First-principles data

compound & symmetry & system & theory & result & expt. \\
\hline
Sc-Zr-Ta-Os compound Sc2ZrTaOs4 & P4/mmm & - & DFT (r2SCAN) & energy of formation -0.59 eV/atom & - \\
(001) NiReVTi3O surface & I41md & - & DFT (r2SCAN) & surface energy 2.68 J/m2 & - \\
(110) beta-MnO2 surface & P42/mnm & - & r2SCAN+rVV10 & semilocal electron affinity 6.67 eV; semilocal ionisation energy 7.70 eV & MnO2 (β, P42/mnm): electron affinity 5.29 eV (pyrolytic, high vacuum after heat treatment) \\
CoZn3 & I4/mmm & (001) surface & r2SCAN+rVV10 & surface energy 1.82 J/m2 & - \\
hafnium thallium telluride Hf5Tl2Te2 & I4/mmm & - & r2SCAN+rVV10 & density 11.68 g/cm³; energy above competing phases 72 meV/atom; cohesive energy 5.13 eV/atom; states at Fermi level 0.62 per eV per atom & - \\
scandium hafnium oxide Sc4Hf3O12 & R3 & - & DFT (r2SCAN) & volume 11.5 Å³/atom & - \\
Ni-Cu-Ga compound NiCu2Ga5 & R-3m & - & DFT (r2SCAN) & net moment 0.00 μB/atom & - \\
Ce-Co-Ga compound CeCoGa & C2/m & - & DFT (PBEsol) & density 8.47 g/cm³; energy above competing phases -118 meV/atom; states at Fermi level 0.83 per eV per atom & - \\
VCoB3 & Cmcm & - & DFT (PBEsol) & volume 7.6 Å³/atom & volume 7.95 Å³/atom (diffraction) \\
AgLiSiS3 & C2221 & - & r2SCAN+rVV10 & energy of formation -0.82 eV/atom & - \\
titanium zinc oxide Ti3ZnO & Cmcm & (130) surface & DFT (r2SCAN) & surface energy 1.83 J/m2 & - \\
SrCaB10C4N4H6 & Cm & - & DFT (r2SCAN) & shear modulus 69 GPa; Young's modulus 171 GPa & - \\
(211) Zn4PS2I surface & I-42m & - & DFT (r2SCAN) & surface energy 0.46 J/m2 & - \\
magnesium cadmium oxide Mg3Cd5O8 & R-3m & - & DFT (r2SCAN) & bulk modulus 152 GPa & - \\
hafnium titanium tungsten carbide Hf3TiWC4 & Cm & (010) surface & DFT (r2SCAN) & surface energy 1.82 J/m2 & - \\
magnesium aluminum germanide MgAl2Ge2 & P-3m1 & - & DFT (r2SCAN) & volume 19.6 Å³/atom & - \\